LuAg3Hg2 (space group P-62m); r2SCAN; volume per atom 20 Å3/atom
Li2CdSiTe4 (space group I-4); HSE06+D3; volume per atom 29 Å3/atom
Ir3PtSb4 (space group P63/mmc); r2SCAN; volume per atom 20 Å3/atom
CsTlBr4 (space group P2_1/c); r2SCAN+rVV10; volume per atom 37 Å3/atom
CuO (space group P42/m); r2SCAN+U; volume per atom 10 Å3/atom; vs measured: CuO (C2/c): volume 10.13 Å³/atom (diffraction)
CoPSe (space group Pbca); r2SCAN; volume per atom 15 Å3/atom
VW4 (space group I4/m); r2SCAN; volume per atom 15 Å3/atom
CsAgTe (space group R-3); r2SCAN+rVV10; volume per atom 40 Å3/atom